[HSE03] monoclinic Li2MnO3: computed lowest direct bandgap = 3.984 eV, maximum site-projected spin moment = 2.870 Bohr magnetons [lab value: band gap = 2.17 eV (powder, diffuse reflectance), ordered moment = 2.296 μB (single crystal, for Mn, 10 K, single-crystal neutron diffraction)]
[GGA-PBEsol] tetragonal LaC2 (I4/mmm): basal-plane ρλ = 13.86 10⁻¹⁶ Ω m², product of resistivity and electron mean free path along the c direction = 9.753 10⁻¹⁶ Ω m²
[GGA-PBE] Mo6PbSe4S4 (P-1), biaxially strained by +1% in the (001) plane: length of lattice vector a = 6.758 Å, lattice constant b = 6.858 Å, c-axis lattice parameter = 6.750 Å, theoretical density = 6.515 g/cm3, mean NN distance = 2.491 Å, smallest first-neighbour distance of lead = 2.906 Å
[GGA-PBEsol] FeWSn2 (P21), biaxially strained by +1.6% in the (010) plane: net spin moment = 0.5 Bohr magnetons per atom
[GGA-PBEsol] Ag2CdSiSe4 (Aem2): formation energy from the elements = -0.3 eV atom⁻¹
[GGA-PBE] SnGeSi2O8 (P2/m), +3% uniaxial strain along [010], other dimensions held: lowest q = 0 optical phonon frequency ν_opt (minus sign if imaginary) = 141.2 cm-1, direction-averaged optical dielectric constant = 4.254, zero-frequency electronic refractive index (directional average) = 2.062
[CHGNet 0.3.0+D3(BJ) (machine-learned potential)] alpha-PbO2-type TiO2: cell volume per atom = 10 Å³ per atom [lab value: TiO2 (P42/mnm): volume = 10.41 Å³/atom (diffraction)]
[HSE06@PBE] MgZn3S4 (Pmm2), biaxially strained by +3% in the (001) plane: computed band gap = 3.1 eV [lab value: Zn0.75Mg0.25S (alloy, P63mc): band gap = 3.95 eV (film, 300 K, optical transmission)]
[GGA-PBE] Mn3TeO6 (R-3), biaxially strained by -1% in the (0001) plane (remark: not the ground state): out-of-plane strain normal to (0001) = 1.078 %
[rev-vdW-DF2] Ge2Bi2Te5 (R3m), +1.5% biaxial strain in the (0001) plane: out-of-plane strain normal to (0001) = -1.234 %
[GGA-PBEsol] InTaCl8 (P2) (remark: doubtful): electron effective mass = 2.16 m_e
[r²SCAN] La5In3 (P63/mcm): density of states within about 0.4 eV of the Fermi energy = 1.224 states/eV per atom